Calculated properties

Co1 Te1 [P63/mmc]; r²SCAN; DOS near E_F (about ±0.2 eV) 0.724 states/eV per atom; mean Fermi speed 3.603 10⁵ m/s
Mo1 N3 W2 [I4/mmm], under 6 GPa; GGA-PBE; calculated bandgap energy 0.0 eV
hexagonal ReB2, +1% uniaxial strain parallel to [1-100]; r²SCAN (remark: without LO-TO splitting); highest Γ-point phonon frequency 796 cm⁻¹
TaWMo2 [P2/m]; PET-OMAD-S (machine-learned potential); ΔE_f -0.1 eV atom⁻¹
SrTiO3 [P63/mmc], +1.2% biaxial strain in the (0001) plane; GGA-PBE; electron effective mass m* 0.63 mₑ [observed: SrTiO3 (Pm-3m): electron mass 1.8 mₑ (roughly, a density-of-states mass, at light doping, below 9 K, from the electronic specific heat, on Nb-doped single crystals)]
Au1 I4 Li1 [P21/c]; LDA; directionally averaged hole effective mass (harmonic mean) 0.969 mₑ
Al1 Ga1 In2 O4 [P312]; GGA-PBE; volume 13 A^3/atom
LuSi2TaO8 [I-4], +2.4% biaxial strain in the (001) plane; GGA-PBE; volume 10 A^3/atom
Ge1 N8 Si5 [Pm]; GFN1-xTB (tight binding); electron effective mass m* 0.88 mₑ
Ge1 N8 Si2 Sn3 [Pm]; GGA-PBE (remark: doubtful); directionally averaged hole effective mass (harmonic mean) 2.768 mₑ
O3 Pb1 Zr1 [Amm2]; LAK; calculated lowest direct bandgap 3.541 eV
GaTaSi2 [R3m], at 8 GPa; GGA-PBE; calculated bandgap energy 0.0 eV
Hf1 N2 Zr1 [P4/mmm], P4/mmm atomic arrangement with 67% mixed pairs; GGA-PBEsol; ρ 10.69 g/cc; mean distance to the closest neighbouring atom 2.259 Å
rutile-type ZrO2 [P42/mnm], +1.2% biaxial strain in the (001) plane; rigid-ion Morse (force field); softest optical mode frequency at q = 0 (negative if unstable) 164.4 cm⁻¹
Al6 Co1 Ni1 Ru1 [P3m1]; GGA-PBEsol; ρ 4.577 g/cc; mean distance to the closest neighbouring atom 2.434 Å; unit cell dimension a 4.021 Å; c 9.860 Å; mean first-shell distance at the Al site 2.651 Å
C3 Li2 [C2/m]; LDA; ΔE_f 0.4 eV atom⁻¹
P1 W1 [P-6m2]; r²SCAN; DOS near E_F (about ±0.2 eV) 0.369 states/eV per atom; mean Fermi speed 6.966 10⁵ m/s
Ag1 W3 [P2/m]; WC; DOS near E_F (about ±0.2 eV) 0.655 states/eV per atom
A15 Nb3Sn [Pm-3n]; r²SCAN; ρ 8.848 g/cc; mean distance to the closest neighbouring atom 2.730 Å; unit cell dimension a 5.304 Å; average Sn-site bond length (12 nearest neighbors) 2.965 Å [observed: density 8.95 g/cm³ (Cr3Si type), a = 5.295 Å (powder, 300 K, synchrotron X-ray diffraction)]
rock-salt ScN [Fm-3m]; rev-vdW-DF2; ΔE_f -2.2 eV atom⁻¹ [observed: formation enthalpy -284.5 kJ/mol, or -1.474 eV/atom (single crystal, 298 K)]
Cd1 Mn5 S6 [C2/m]; GGA-PBE (remark: not the ground state; doubtful); ΔE_f -0.4 eV atom⁻¹
Cd7S5Se2 [I-4m2]; GGA-PBEsol; ΔE_f -0.6 eV atom⁻¹
Mg2 Nb1 O6 Sc1 [P4/mmm]; r²SCAN; ΔE_f -2.7 eV atom⁻¹
O6 Ru1 Sn1 Sr2 [I4/m]; AM05; DOS near E_F (about ±0.2 eV) 0.436 states/eV per atom; near-E_F spin polarization -98.24 %; maximum local spin moment 1.032 μB